First-principles data

Within PBEsol, GaAl₃P₂Sb₂ in R3m, No. 160 is found to have an energy of formation of -0.23 eV/atom.
CsY₂TlS₄ in P-6m2, No. 187 was studied in r2SCAN (remark: without LO-TO splitting), where its top optical phonon equals 310 cm-1.
SrCa2O3 in Immm was studied in r2SCAN+D4 (remark: without LO-TO splitting), where its top optical phonon equals 544 cm-1.
Within PET-MAD-S 1.6 (machine-learned potential), Pd2GeSi in P4mm is found to have a shear modulus (Hill average) of 45.12 GPa, a Young's modulus (Hill average) of 121.0 GPa and a Poisson's ratio (Hill average) of 0.341.
Ti₂RhPtSi₂ in P-6m2, No. 187 (with the lattice vectors of Ti₂RhPtGa₂) was studied in HSE06, where its density of states within about 0.2 eV of the Fermi level equals 0.441 states/eV per atom.
Within r2SCAN, CsLiCdO2 in C2/m (remark: doubtful) is found to have a hole mass (harmonic mean over directions) of 2.302 m_e.
Within r2SCAN, Ga₃BN₂P₂ in P-4m2, No. 115 (with the lattice vectors of Al₃BN₂P₂) is found to have a computed smallest direct gap of 0.681 eV.
InAlBi₂ in I-42d, No. 122 (with the lattice vectors of InGaBi₂) was studied in r2SCAN, where its lowest optical phonon at the zone centre (negative if imaginary) equals 31.58 cm⁻¹.
Mg5VO6 in C2/m was studied in HSE06, where its hole mass (harmonic mean over directions) equals 5.158 m_e and its largest spin moment on one atom equals 2.391 μB.
When ZnSnAs2 (I-42d) is measured, the volume is 25.04 Å³/atom (diffraction). chalcopyrite zinc tin arsenide was studied in HSE12s, where its volume equals 25.3 Å³/atom.
Hf₂V₂C₃N in Pmmm, No. 47 was studied in LDA, where its density of states within about 0.2 eV of the Fermi level equals 0.391 states/eV per atom.
Within PET-OMat-S (machine-learned potential), MnRhPtAl in F-43m, No. 216 is found to have a volume of 14.3 Å³/atom.
Within r2SCAN+SOC, zirconium monogermanide in Cmcm, No. 63 is found to have a density of states within about 0.2 eV of the Fermi level of 0.328 states/eV per atom and a mean Fermi velocity of 4.219 10⁵ m/s.
NaSr₂O₆I in Fm-3m, No. 225 was studied in r2SCAN, where its highest zone-centre vibration of the computed cell equals 774.8 cm⁻¹.
MgZn3O4 in P-4m2 was studied in PBEsol, where its volume equals 11.8 Å³/atom.
Within r2SCANh+SOC, LiICl₂ in P6₃/mmc, No. 194 is found to have a computed smallest direct gap of 1.435 eV.
Within HSE06, PbMg₂ZnSe₄ in Pm, No. 6 is found to have a density of 4.786 g/cm³, a mean distance to the nearest neighbour of 2.559 Å, a lattice constant a of 7.228 Å, a lattice constant b of 4.205 Å, a lattice constant c of 7.329 Å and a β of the conventional cell of 97.09 °.
niobium diphosphide in C2/m, No. 12 (+3.6% [010] uniaxial strain) was studied in AM05, where its volume equals 15.8 Å³/atom.
CaFe2SiP in I4mm was studied in optB88-vdW, where its volume equals 14.9 Å³/atom.
Within PBEsol, cesium hexafluoroosmate(V) in R-3, No. 148 is found to have an elastic constant C44 of 3.38 GPa, a largest spin moment on one atom of 1.588 μB, a Poisson's ratio (Hill average) of 0.253, a longitudinal speed of sound in a polycrystal of 1.877 km/s, a transverse speed of sound in a polycrystal of 1.080 km/s and an elastic Debye temperature of 135.3 K.
Within LDA (VWN), TiTa₂W₃ in P2/m, No. 10 is found to have a density of states within about 0.2 eV of the Fermi level of 1.000 states/eV per atom.
Within HISS+SOC, TiPtS₃Se in P3m1, No. 156 (+0.8% (0001) biaxial strain) is found to have a computed smallest direct gap of 0.927 eV.
Within TASK, Mg4STe3 in Cm is found to have a computed band gap of 4.04 eV.
Within r2SCAN+D3(BJ), CsLi₂AsBr₆ in R-3, No. 148 (remark: doubtful) is found to have a mean electron mass of 0.95 m_e.